{"formula": "(001)-oriented monoclinic Ni3Cd2Sn2 surface", "sg": "C2/m", "case": "9.8 Å slab", "xc": "DFT (PBEsol)", "computed band gap [eV]": 0.0}
{"formula": "Ge3Si3N8", "sg": "P31c", "case": "Al substituting for Si, 1 in 6", "xc": "DFT (PBE)", "substitution energy E_sub [eV]": 1.4}
{"formula": "trigonal ScSnGeSbSeS4", "sg": "P3m1", "xc": "rVV10", "average volume per atom [Å^3/atom]": 24}
{"formula": "(001)-oriented orthorhombic BiPO4 surface", "sg": "Cmcm", "case": "10.8 Å slab", "xc": "DFT (r2SCAN)", "surface energy σ [J/m2]": 0.4}
{"formula": "(100)-oriented monoclinic TiW2 surface", "sg": "C2/m", "case": "7.8 Å slab", "xc": "DFT (PBE)", "electron work function [eV]": 3.7}
{"formula": "tetragonal In3P2Sb", "sg": "I-4m2", "case": "neutral Sb antisite on the P site (Sb(P)), 30-atom simulation cell", "xc": "DFT (PBEsol)", "computed E_LUMO − E_HOMO [eV]": 0.000}
{"formula": "monoclinic Rb2GeS3", "sg": "C2/m", "xc": "DFT (r2SCAN)", "computed max. energy gap near E_F [eV]": 2.577, "computed E_LUMO − E_HOMO [eV]": 2.577}
{"formula": "(100)-oriented tetragonal SnSiO4 surface", "sg": "P-421m", "case": "6.8 Å slab", "xc": "PBEsol+D3(BJ)", "conduction band minimum below the vacuum level [eV]": 5.5}
{"formula": "triclinic ZnHg2S2Se", "sg": "P1", "xc": "DFT (PBEsol)", "average volume per atom [Å^3/atom]": 24}
{"formula": "SnSi4C3Ge2", "sg": "P3m1", "case": "Ga substituting for Si (site 4 of 4), 8.33% Ga", "xc": "DFT (r2SCAN)", "DOS near E_F (about ±0.4 eV) [states/eV per atom]": 0.069}
{"formula": "(110)-oriented cubic CaCl2 surface", "sg": "Fm-3m", "case": "7.0 Å slab", "xc": "MACE-MPA-0 (machine-learned potential)", "surface energy σ [J/m2]": 0.2}
{"formula": "triclinic MgMn4O6", "sg": "P-1", "case": "neutral O self-interstitial (O(i)), 33-atom simulation cell", "xc": "DFT (PBEsol)", "net μ_spin per cell [μB]": 4, "maximum local spin moment [μB]": 3.566}
{"formula": "(010)-oriented orthorhombic Ga2AlP2As surface", "sg": "Imm2", "case": "5.9 Å slab", "xc": "DFT (PBE)", "remark": "doubtful: it includes the strain energy of another functional's geometry", "surface energy σ [J/m2]": 0.8}
{"formula": "trigonal InAl2N3", "sg": "P3m1", "case": "neutral Al vacancy (V(Al)) (site 3 of 4), 48-atom simulation cell", "xc": "DFT (r2SCAN)", "remark": "doubtful: the moment doesn't fit the electron count, so bands are partly filled on this k-mesh", "net μ_spin per cell [μB]": 2.751, "maximum local spin moment [μB]": 0.484}
{"formula": "rhombohedral InTe", "sg": "R3m", "xc": "r2SCAN+D3(BJ)", "harmonic mean of the directional hole effective masses [m_0]": 0.185, "measured": "InTe (tetragonal, I4/mcm): hole mass = 0.26 m_e"}
{"formula": "r-BN", "sg": "R3m", "case": "sheet, 4 layers", "xc": "DFT (r2SCAN)", "computed band gap [eV]": 4.6, "measured": "BN (R3m): optical gap = 6.15 eV (film, 1 layer, 4 K, deep-UV reflectance contrast)"}
{"formula": "LaBi", "case": "(001) film, about 10 Å thick, with Y for the outermost La", "xc": "DFT (PBE)", "mean distance to the closest neighbouring atom [angstrom]": 3.200, "thickness between the outermost atoms [angstrom]": 6.701, "distance from a substituted site to the nearest host atom in the film [angstrom]": 3.063}
{"formula": "anhydrite (CaSO4)", "case": "(001)-oriented surface, 10.5 Å slab", "xc": "r2SCAN+D3(BJ)-ATM", "ionization potential [eV]": 7.5}
{"formula": "BC8 C", "case": "Al on a lattice site (Al(C)), 1 out of 32", "xc": "DFT (r2SCAN)", "remark": "doubtful", "substitution energy E_sub [eV]": 5.0}
{"formula": "Sb4SeTe5", "sg": "P-1", "case": "neutral Se interstitial, 30-atom cell, from the pure elements", "xc": "DFT (PBEsol)", "remark": "doubtful", "formation energy E_f [eV]": 1.3}
{"formula": "rhombohedral SnZnTe2", "sg": "R3m", "xc": "PBE+D3(BJ)", "formation energy per atom [eV per atom]": -0.2}
{"formula": "monoclinic La3YO6", "sg": "Pm", "case": "F incorporated on the O sublattice (F(O)) (site 1 of 6), F doping level: 16.7%", "xc": "DFT (PBEsol)", "lattice parameter along the a axis [angstrom]": 6.662, "b [angstrom]": 3.872, "lattice constant c [angstrom]": 6.397, "mean distance between the dopant and its 4 nearest neighbours [angstrom]": 2.611, "change in average atomic volume [%]": 7.816}
{"formula": "tetragonal HfZrGe2O8", "sg": "I-4m2", "case": "Sb incorporated on the Ge sublattice (Sb(Ge)) (site 1 of 2), 1 out of 6", "xc": "DFT (PBEsol)", "remark": "doubtful", "substitution energy E_sub [eV]": 3.5}
{"formula": "(11-20)-oriented hexagonal WMoC2 surface", "sg": "P-6m2", "case": "7.2 Å slab", "xc": "BLYP", "remark": "doubtful", "DOS near E_F (about ±0.2 eV) [states/eV per atom]": 0.409}
{"formula": "trigonal PbSnSe3", "sg": "P3m1", "case": "2D slab, N = 2 layers", "xc": "rev-vdW-DF2", "mean distance to the closest neighbouring atom [angstrom]": 2.800, "thickness between the outermost atoms [angstrom]": 17.12, "average interlayer distance d [angstrom]": 9.908}
{"formula": "monoclinic Hf2TiC3", "sg": "P2/m", "case": "Mo incorporated on the Ti sublattice (Mo(Ti)), 1 out of 4", "xc": "DFT (PBEsol)", "DOS near E_F (about ±0.4 eV) [states/eV per atom]": 0.232}
{"formula": "delta-WN", "sg": "P-6m2", "case": "C substituting for N, 1 in 18", "xc": "DFT (PBE)", "remark": "doubtful: it includes the strain energy of another functional's geometry", "substitution energy E_sub [eV]": -0.5}
{"formula": "(11-20)-oriented hexagonal diamond Si surface", "sg": "P63/mmc", "case": "7.6-Å-thick slab passivated with hydrogen", "xc": "LAK", "ionization potential [eV]": 5.2}
{"formula": "1T-PtSSe", "case": "2D slab, N = 3 layers", "xc": "DFT-LDA", "remark": "doubtful", "electron work function [eV]": 5.8}
{"formula": "HfTaN2", "sg": "P-6m2", "case": "(11-20) surface, 7.5 Å film", "xc": "DFT (r2SCAN)", "electron work function [eV]": 4.2}
{"formula": "GeAs", "case": "sheet", "xc": "DFT (PBEsol)", "harmonic mean of the directional hole effective masses [m_0]": 0.312}
{"formula": "(110)-oriented tetragonal SnGeTe2 surface", "sg": "P4/mmm", "case": "12.2 Å slab", "xc": "DFT (PBEsol)", "conduction band minimum below the vacuum level [eV]": 3.9}